Computed values

Sc2GaN3 (space group P3m1, No. 156), P3m1 chemical order, 17% hetero-pairs by GW (G0W0@PBE) -> calculated smallest direct gap 3.356 eV
CsIF2 (space group R-3m, No. 166) by PBE+D3(BJ) -> calculated smallest direct gap 2.582 eV
Ge3Si3N8 (space group Imm2, No. 44), biaxially strained by +1% in the (001) plane by DFT (PBEsol) -> volume 9.4 Å³ per atom
bismuth monotelluride (BiTe) (space group Fm-3m, No. 225), biaxially strained by +1% in the (110) plane by GFN1-xTB (tight binding) (remark: without LO-TO splitting) -> top optical phonon 159 cm⁻¹ [experiment: BiTe (P-3m1): highest zone-centre phonon 128 cm⁻¹ (film, Raman at room temperature)]
Zn2SeTe (space group P3m1, No. 156), +2% uniaxial deformation along [0001] by Stillinger-Weber (force field) -> energy relative to the unstrained cell 2.977 meV/atom, uniaxial stress, positive in tension 1.868 GPa
PbSnCl4, sheet, +4% uniaxial strain along a shortest lattice vector by HSE06@PBE (remark: doubtful: the step to a band edge, which was taken from another method's bands, may not hold here) -> calculated band gap 3.24 eV
GaCu2InO4 (space group C2/m, No. 12) by DFT (PBEsol) -> volume 12.3 Å³ per atom
SnCdO2 (space group Cm, No. 8), biaxially strained by -0.5% in the (010) plane by rev-vdW-DF2 -> longest distance from Sn to its first shell of neighbours 2.670 Å, strain normal to the (010) plane 0.379 %
YBi2O4Br (space group P4/mmm, No. 123) by MACE-MPA-0 (machine-learned potential) -> energy of formation -2.16 eV per atom
In2NAs (space group R3m, No. 160), -1% uniaxial deformation along [0001] by DFT-LDA -> density of states within about 0.2 eV of the Fermi level 0.140 states/eV per atom
ThCoPb (space group P-62m) by r2SCAN+rVV10 -> calculated band gap 0.00 eV
Nb2CN (space group Pm, No. 6), biaxially strained by -3% in the (100) plane by DFT (PBEsol) -> density of states within about 0.4 eV of the Fermi level 0.382 states/eV per atom, energy relative to the unstrained cell 38.29 meV/atom, mean in-plane stress, positive in tension -19.99 GPa
CoRu (space group R-3m, No. 166) by MACE-MPA-0 (machine-learned potential) -> energy of formation 0.20 eV per atom
Fe3Co2Ni (space group P4/mmm, No. 123), biaxially strained by -2.4% in the (001) plane by AM05 -> density of states within about 0.2 eV of the Fermi level 1.120 states/eV per atom, spin polarisation near the Fermi level -77.01 %, largest spin moment on one atom 2.665 μB, energy relative to the unstrained cell 2.741 meV/atom, mean in-plane stress, positive in tension -0.539 GPa
RuCoPtAl3 (space group P4mm, No. 99) by vdW-DF2 (remark: doubtful: it includes the strain energy of another functional's geometry) -> energy of formation -0.71 eV per atom
GaAs (space group P4/mmm) by SCAN -> energy of formation 0.27 eV per atom [experiment: GaAs (zincblende, F-43m): formation enthalpy -74 kJ/mol, or -0.383 eV/atom]
YScO3 (space group R-3) by MACE-MPA-0 (machine-learned potential) -> bulk modulus 150 GPa
SiGe3C4 (space group P-43m), +1.5% biaxial strain in the (111) plane by DFT (PBEsol) -> energy relative to the unstrained cell 7.811 meV/atom, mean in-plane stress, positive in tension 7.167 GPa
FeCo2 (space group R3m), +1.5% biaxial strain in the (10-10) plane by SevenNet-l3i5 (machine-learned potential) -> volume 12.0 Å³ per atom
Ag3Cu3Sn2 (space group Pm) by DFT (r2SCAN) -> volume 16.6 Å³ per atom
Nd2AlGaO6 (space group R-3), +3% biaxial strain in the (0001) plane, other dimensions held by revTPSS -> net moment 0.60 μB per atom
TaWMo3Cu (space group R3m, No. 160) by MACE-MPA-0 (machine-learned potential) -> volume 15.8 Å³ per atom
AlB2N3 (space group C2/m, No. 12) by rVV10 -> energy of formation -1.00 eV per atom
CuAu-type copper indium diselenide, at 2 gigapascals by PET-MAD-S 1.6 (machine-learned potential) -> elastic constant C44 29.46 GPa, Poisson's ratio (Hill average) 0.365, longitudinal speed of sound in a polycrystal 4.035 km/s, transverse speed of sound in a polycrystal 1.862 km/s, elastic Debye temperature 217.1 K [experiment: CuInSe2 (I-42d) at ambient pressure: Poisson's ratio 0.35 (polycrystal, 295 K, from pulse-echo speeds of sound); CuInSe2 (chalcopyrite, I-42d) at ambient pressure: Debye temperature 221.9 K; CuInSe2 (diamond-like, I-42d) at ambient pressure: longitudinal speed of sound 3.77 km/s (literature experiment), transverse speed of sound 2.1 km/s (literature experiment)]
tantalum pentoxide (Ta2O5) (space group Cmmm, No. 65) by DFT (PBEsol) -> mean electronic relative permittivity 5.492, long-wavelength refractive index (mean over directions) 2.343, lowest optical phonon at the zone centre (negative if imaginary) 19.85 cm⁻¹ [experiment: Ta2O5 (phase not stated): electronic permittivity 4.84 (from refractive index squared), refractive index 2.28 (at 400 nm)]
Hf4ZrW3C8 (space group Cm), -1.2% biaxial strain in the (001) plane by DFT (PBE) -> density of states within about 0.4 eV of the Fermi level 0.256 states/eV per atom
lead metastannate (PbSnO3) (space group P4mm, No. 99) by HSEsol -> calculated band gap 2.62 eV [experiment: PbSnO3 (Fd-3m): band gap 2.8 eV (powder, UV-vis diffuse reflectance)]
rock salt hafnium carbide (space group Fm-3m, No. 225), +2% [001] uniaxial strain, lateral dimensions fixed by DFT (PBE) -> lowest optical phonon at the zone centre (negative if imaginary) 369.4 cm⁻¹
CdPtF6 (space group R-3, No. 148) by HSEsol -> calculated band gap 4.13 eV
Al2NP (space group P3m1, No. 156), at 4.5 gigapascals by DFT-LDA -> calculated band gap 0.00 eV
PtSi5C5Sn (space group P3m1, No. 156) by TPSS -> density of states within about 0.4 eV of the Fermi level 0.117 states/eV per atom
Hf2NbO6 (space group P-3m1, No. 164) by RPBE -> density of states within about 0.2 eV of the Fermi level 0.685 states/eV per atom